{"formula": "(11-20)-oriented NiAs-type nickel bismuthide surface", "case": "10.3 Å thick film", "xc": "LDA", "workfunction [eV]": 4.55}
{"formula": "InSi9C10", "sg": "Pm", "case": "near configuration", "xc": "PET-OMat-S (machine-learned potential)", "pair interaction energy E_int (negative values indicate attraction) [eV]": -0.184}
{"formula": "ordered InSe0.5S0.5", "sg": "Cm", "case": "2D form, layer number N = 1", "xc": "MACE-MPA-0+D3(BJ) (machine-learned potential)", "E_f [eV atom⁻¹]": -0.49}
{"formula": "keatite (silica)", "sg": "P43212", "xc": "PBEsol", "lattice constant a [Å]": 7.510, "lattice parameter c [Å]": 9.100, "density [g/cc]": 2.333, "average nearest-neighbor distance ⟨dNN⟩ [Å]": 1.611, "minimum interatomic distance [Å]": 1.608, "experiment": "a = 7.456, c = 8.604 Å (keatite, tetragonal); SiO2 (hexagonal quartz-like): density 2.65 g/cm³"}
{"formula": "ordered Sc0.5Al0.5N", "sg": "C2/m", "case": "Si_Al defect, +1% (001) biaxial strain ({311} of the parent cubic lattice), 1 out of 8 replaced", "xc": "PBEsol", "lattice constant a [Å]": 10.13, "lattice parameter b [Å]": 3.055, "lattice parameter c [Å]": 5.240, "mean dopant-site bond length (CN = 6) [Å]": 2.026, "ΔV/V (per-atom volumes) [%]": -0.086}
{"formula": "Ti7CN6", "sg": "R-3m", "case": "Zr substituting for Ti (site 4 of 4), 14.3% Zr", "xc": "PBE", "N(E) within ~0.4 eV of EF [states/eV per atom]": 0.384}
{"formula": "ZnTe", "sg": "F-43m", "xc": "CHGNet 0.3.0 (machine-learned potential)", "mean atomic volume [Å³/atom]": 29.7, "experiment": "volume 28.22 Å³/atom (diffraction)"}
{"formula": "(11-20)-oriented wurtzite gallium nitride surface", "case": "8.0 Å thick film", "xc": "WC", "remark": "doubtful: it includes the strain energy of another functional's geometry", "γ_surf [J m-2]": 1.94}
{"formula": "BaNi2P2", "sg": "I4/mmm", "xc": "LDA", "N(E) within ~0.2 eV of EF [states/eV per atom]": 0.730}
{"formula": "ordered Ge1.5Si1.5C", "sg": "P3m1", "case": "neutral Vac_Ge defect (next to 1 C), 32-atom simulation cell", "xc": "PBEsol", "N(E) within ~0.4 eV of EF [states/eV per atom]": 0.150}
{"formula": "KSrNbPO6", "sg": "F-43m", "case": "Ta_Nb defect, site fraction 1/4", "xc": "PBEsol", "substitution energy E_sub [eV]": 0.00}
{"formula": "Ti8C5", "sg": "R-3m", "case": "F_C defect (site 3 of 3), site fraction 1/10", "xc": "r2SCAN", "N(E) within ~0.4 eV of EF [states/eV per atom]": 0.500}
{"formula": "ordered W0.75Mo0.25Se2", "sg": "Pmm2", "case": "neutral Vac_W defect (site 2 of 3), 24-atom simulation cell", "xc": "PBE+D3(BJ)", "remark": "doubtful: the moment doesn't fit the electron count, so bands are partly filled on this k-mesh", "net magnetic moment of the simulation cell (spin only) [μB]": 0.751, "largest on-site spin moment [μB]": 0.107}
{"formula": "(100)-oriented zinc metasilicate surface", "sg": "C2/m", "case": "17.8 Å thick film", "xc": "PBE", "VBM depth below vacuum [eV]": 6.27}
{"formula": "Li2TaNbO6", "sg": "R-3", "case": "(11-20) surface, 7.7 Å film", "xc": "HSE06@PBE", "VBM depth below vacuum [eV]": 8.06}
{"formula": "ordered Hf0.5Zr0.5Al3", "sg": "Cmcm", "xc": "SCAN", "calculated band-gap energy [eV]": 0.00}
{"formula": "RuNiSi2", "sg": "P21", "xc": "r2SCAN", "minimum interatomic distance [Å]": 2.348}
{"formula": "Hf4SnGeSi2O16", "sg": "P-4m2", "case": "neutral Sn_Hf defect (site 3 of 3), 24-atom simulation cell", "xc": "PBE", "average nearest-neighbor outward relaxation at the defect site [Å]": 0.021, "max. displacement of host atoms [Å]": 0.051}
{"formula": "(11-20)-oriented ordered Ge0.25Si0.75 surface", "sg": "P3m1", "case": "film thickness: 3.9 Å, termination: H", "xc": "PBE", "VBM depth below vacuum [eV]": 5.58}
{"formula": "(010)-oriented ordered Hf0.5Ti0.5C surface", "sg": "Pmmn", "case": "4.5 Å thick film", "xc": "PBE", "N(E) within ~0.2 eV of EF [states/eV per atom]": 0.153}
{"formula": "Ge2Sn3SiN8", "sg": "C2", "xc": "LDA", "mean atomic volume [Å³/atom]": 12.3}
{"formula": "HfOTe", "sg": "P3m1", "xc": "r2SCAN", "remark": "doubtful: the average over energy may be far from the value at the Fermi level itself, and can even change the other way", "N(E) within ~0.4 eV of EF [states/eV per atom]": 0.315}
{"formula": "silicon diselenide", "sg": "C2/c", "case": "Cl_Se defect, site fraction 1/24", "xc": "LDA", "remark": "doubtful: it includes the strain energy of another functional's geometry", "substitution energy E_sub [eV]": 0.57}
{"formula": "BaPbBiSbS6", "sg": "Cm", "xc": "vdW-DF-cx", "remark": "doubtful: the cell and its end members may not have kept one structure", "energy of mixing ΔE_mix (reference states: Ba2BiSbS6 and Pb2BiSbS6, both in space group C2/m) [meV atom⁻¹]": -2.823}